Compound  Symmetry  Case  experimental value  Functional  Remark  Result
monoclinic Ba<sub>3</sub>Sn<sub>4</sub>P<sub>6</sub>  P2<sub>1</sub>/m  -  -  r2SCAN  -  high-frequency dielectric constant ε<sub>∞</sub> (r2SCAN) 9.34
monoclinic Ga<sub>2</sub>Si<sub>2</sub>O<sub>7</sub>  C2/c  -  -  HSE06  -  computed band gap E<sub>g</sub> 6.0 eV
triclinic BaSrYWO<sub>6</sub>  P-1  -  -  r2SCAN  -  magnetic moment 0.1 Bohr magnetons per atom
CrFeP  Pnma  -  -  r2SCAN  -  shear elastic modulus 145 GPa; Young's modulus E 344 GPa
monoclinic CrTe<sub>5</sub>  P2/m  -  -  r2SCAN  the magnetic order is undecided  magnetic moment 0.0 Bohr magnetons per atom
tetragonal LiHfPd  P4/nmm  -  -  r2SCAN  -  calculated density 9.47 g/cm^3; signed distance to the hull of all other phases (positive above) -19 meV atom⁻¹; E<sub>coh</sub> 4.50 eV per atom; DOS at E<sub>F</sub> 0.34 per eV per atom
tetragonal Ba<sub>3</sub>Sc<sub>2</sub>O<sub>5</sub>Te  P4/mmm  -  -  r2SCAN  -  volume 19 Å³/atom
barite-type calcium sulfate  -  -  CaSO4 (orthorhombic, Cmcm): formation enthalpy = -1434.1 kJ/mol (298 K)  r2SCAN  -  E<sub>f</sub> -2.3 eV per atom
tetragonal MnFeCo<sub>2</sub>  P4/mmm  -  -  r2SCAN  -  calculated density 8.27 g/cm^3; signed distance to the hull of all other phases (positive above) 15 meV atom⁻¹; E<sub>coh</sub> 4.54 eV per atom; DOS at E<sub>F</sub> 0.32 per eV per atom
perovskite ScVO<sub>3</sub>  -  -  -  PBEsol+DMFT at 600 K, paramagnetic  -  highest DMFT-calculated instantaneous local moment along the quantization axis 2.14 μB; DMFT long-time local moment along one axis in the paramagnetic state, maximum over sites 1.92 μB
orthorhombic Ca<sub>6</sub>Au<sub>5</sub>  Immm  -  -  r2SCAN  -  bulk elastic modulus 47 GPa
quartz-type BPO4  P3121  -  density = 3.069 g/cm³ (quartz type, X-ray density)  r2SCAN+rVV10  -  calculated density 3.11 g/cm^3; signed distance to the hull of all other phases (positive above) 18 meV atom⁻¹; E<sub>coh</sub> 6.04 eV per atom
tetragonal LiY<sub>2</sub>GaO  P4/mmm  -  -  r2SCAN  -  calculated density 5.00 g/cm^3; signed distance to the hull of all other phases (positive above) -21 meV atom⁻¹; E<sub>coh</sub> 4.73 eV per atom; DOS at E<sub>F</sub> 0.18 per eV per atom
face-centered cubic thorium  -  NM calculation  Th (Fm-3m): bulk modulus = 57.8 GPa (ultrasound velocity)  r2SCAN  -  bulk elastic modulus 56 GPa
cubic Ti<sub>2</sub>VIn  Fm-3m  -  -  r2SCAN  -  bulk elastic modulus 107 GPa
cubic NaCaP  F-43m  (331) face  -  r2SCAN  may be polar  γ<sub>surf</sub> 0.6 J/m2
TiZn<sub>2</sub> Laves phase  -  -  -  revTPSS  -  calculated density 6.84 g/cm^3; DOS at E<sub>F</sub> 0.57 per eV per atom
monoclinic Cu<sub>2</sub>CdGeTe<sub>3</sub>Se  Cm  (021) face  -  r2SCAN  may be polar  γ<sub>surf</sub> 0.4 J/m2
Y4GeS3  R-3m  -  -  r2SCAN  -  shear elastic modulus 53 GPa; Young's modulus E 131 GPa
tetragonal Ni<sub>4</sub>Cd  I4/m  -  -  r2SCAN  -  bulk elastic modulus 166 GPa
Magnéli phase trivanadium pentoxide  P2/c  -  density = 4.72 g/cm³ (low-temperature phase, 298 K, calculated from X-ray cell)  r2SCAN+U  -  calculated density 4.69 g/cm^3; signed distance to the hull of all other phases (positive above) -12 meV atom⁻¹
orthorhombic lithium manganese arsenate (LiMnAsO<sub>4</sub>)  Pnma  -  -  derived from the RPA on the spins' coupling (on r2SCAN+U's orbitals)  -  E<sub>FM</sub> − E<sub>AFM</sub> for the lowest antiparallel configuration (RPA) 11 meV per magnetic atom
cubic Ti<sub>3</sub>Os  Fm-3m  -  -  r2SCAN  -  magnetic moment 0.7 Bohr magnetons per atom
PbGa2O4  Ama2  -  volume = 15.07 Å³/atom (diffraction)  r2SCAN  -  volume 15 Å³/atom